First-principles data

When Ga5P2AsSb2 [Cm] (-4.5% uniaxial strain along [001]) is calculated with HSE06@PBE, the theoretical lowest direct band-gap energy E_dir is 0.952 eV.
In experiments on unstrained ZnV2O6 (C2/m), the smallest direct gap is 2.6 eV (powder, diffuse reflectance). When zinc metavanadate [C2] ((001) biaxial strain, ε_∥ = +2.4%, ε_⊥ = 0) is calculated with PBE0 (remark: doubtful: this method may have relaxed the cell to another structure than the given one), the theoretical lowest direct band-gap energy E_dir is 4.814 eV.
When HgCd3S3Se [P3m1] is calculated with revPBE, the theoretical lowest direct band-gap energy E_dir is 0.210 eV.
Experiment gives LiCl (Fm-3m) at ambient pressure a band gap of 9.5 eV (approximate, exciton absorption not clearly separated, optical absorption). When LiCl [Fm-3m] (at 3 GPa) is calculated with GLLB-SC, the theoretical lowest direct band-gap energy E_dir is 11.18 eV.
When Al8PAs7 [Pm] (at the lattice parameters of Ga8PAs7) is calculated with HSE06, the theoretical lowest direct band-gap energy E_dir is 2.160 eV.
When barium orthotitanate [I4/mmm] is calculated with HSE06, the theoretical lowest direct band-gap energy E_dir is 3.383 eV.
We ran PBEsol on a 2D slab of SbRhS4 and found that its theoretical lowest direct band-gap energy E_dir is 0.532 eV.
We ran TASK on GeSiO4 [P2_1/c] (+2.25% strain along [001], no Poisson relaxation) and found that its theoretical lowest direct band-gap energy E_dir is 4.504 eV.
As measured, unstrained HfSe2 (1T, P-3m1) has a smallest direct gap of 2.02 eV (reflectivity). We ran PBEsol0 on 1T-hafnium diselenide (under uniaxial strain of -0.5% in the [11-20] direction) and found that its theoretical lowest direct band-gap energy E_dir is 2.780 eV.
We ran HSE06@PBE on calcite-type gallium borate (biaxial ε_∥ = +2%, (10-10) plane) and found that its theoretical lowest direct band-gap energy E_dir is 5.711 eV.
When RbCsGe2Cl6 [Pm] is calculated with LDA, the theoretical lowest direct band-gap energy E_dir is 3.413 eV.
Experiment gives unstrained SiC (cubic, F-43m) a smallest direct gap of 6.0 eV (300 K). When 3C-SiC [F-43m] (+1.5% uniaxial strain along [110]) is calculated with PBEsol, the theoretical lowest direct band-gap energy E_dir is 4.330 eV.
When ZrOS [P213] (+2.25% biaxial strain in the (001) plane, other dimensions held) is calculated with HSE06@PBE, the theoretical lowest direct band-gap energy E_dir is 4.468 eV.
We ran PBE0 on NbScCa2O6 [P4/mmm] and found that its theoretical lowest direct band-gap energy E_dir is 3.404 eV.
When Mg3PAs [Pmm2] ((010) biaxial strain, ε_∥ = +3%, ε_⊥ = 0) is calculated with HSEsol, the theoretical lowest direct band-gap energy E_dir is 1.797 eV.
We ran HSEsol on a 2D slab of PtSnSe4 (at the lattice parameters of SnPtS4) and found that its theoretical lowest direct band-gap energy E_dir is 1.781 eV.
We ran RPBE on MgPb2S2Se [P-3m1] (at the lattice parameters of Pb2CdS2Se) and found that its theoretical lowest direct band-gap energy E_dir is 0.936 eV.
Measurements on Al3GaO6 (alloy, R-3c) find a band gap of 7.88 eV (film, XPS energy-loss onset). When Al3GaO6 [R3] is calculated with PBE, the theoretical lowest direct band-gap energy E_dir is 4.636 eV.
When TiZrSr2O6 [P4/mcc] is calculated with HSE06, the theoretical lowest direct band-gap energy E_dir is 4.161 eV.
We ran HSE06@PBE on Zn6S5Se [P3m1] (biaxial ε_∥ = -0.75%, (0001) plane) and found that its theoretical lowest direct band-gap energy E_dir is 2.721 eV.
When CuGaSSe (I-42d) is measured, the optical gap is 1.92 eV (absorption). When CuGaSSe [Cc] is calculated with HSE06, the theoretical lowest direct band-gap energy E_dir is 1.671 eV.
When PdHgO2 [Pmna] (at the lattice parameters of CdPdO2) is calculated with HSE06@PBE, the theoretical lowest direct band-gap energy E_dir is 1.251 eV.
In experiments on unstrained GeO2 (rutile, P42/mnm), the band gap is 4.68 eV (10 K, optical absorption). When germanium dioxide [Cc] (biaxial ε_∥ = -0.75%, (001) plane) is calculated with HSE06@PBE, the theoretical lowest direct band-gap energy E_dir is 5.222 eV.
We ran PBEsol on wurtzite magnesium sulfide [P6_3mc] and found that its theoretical lowest direct band-gap energy E_dir is 3.309 eV.